Computed values

DFT-LDA predicts that cubic CaTiO$_{3}$ (remark: doubtful) has a harmonic mean of the directional hole effective masses of 1.138 mₑ.
rSCAN predicts that GeSi3O8 in P-4m2 (remark: doubtful) has a harmonic mean of the directional hole effective masses of 1.825 mₑ.
r2SCAN meta-GGA gives K$_{6}$NbVSe$_{8}$ in R3 a D$_{calc}$ of 3.277 g/cc, a mean distance to the closest neighbouring atom of 2.708 Å, a lattice parameter a of 11.69 Å, a cell length c of 12.98 Å and an average of the 4 shortest interatomic distances from the V site of 2.291 Å.
PET-OMat-S (machine-learned potential) gives Ni$_{2}$InSb in Pmma (+1% strain applied along the [001] axis) a volume per atom of 17.5 Å³ per atom.
Stillinger-Weber (force field) gives ZnSe in P6$_{3}$mc (in the ZnS lattice) a C$_{44}$ of 66.14 GPa.
DFT (PBEsol) predicts that beta-Y$_{2}$Si$_{2}$O$_{7}$ in C2/m (+3% (001) biaxial strain) has a volume per atom of 13.3 Å³ per atom. Measurements on unstrained Y2Si2O7 (C2/m) find a volume of 12.92 Å³/atom (280 K, diffraction).
rev-vdW-DF2 gives Mn$_{2}$SeTe in P4mm a lattice parameter a of 3.629 Å, a cell length c of 6.096 Å, a D$_{calc}$ of 6.547 g/cc and a mean distance to the closest neighbouring atom of 2.423 Å.
MS2 predicts that MoReS$_{4}$ in P$\bar{6}$m2 has an average DOS within approximately ±0.2 eV of the Fermi level of 0.560 states/eV per atom.